Q: What does PET-OMat-S (machine-learned potential) give for NbMoRuCo (Pmmm)?
A: The volume is 14.5 Å³ per atom.

Task: estimate the PET-MAD-S 1.6 (machine-learned potential) result for Ag₂S (Cmcm) (-0.8% biaxial strain in the (001) plane).
Answer: volume 20.2 Å³ per atom
Experiment gives unstrained Ag2S (P21/c) a volume of 18.90 Å³/atom (diffraction).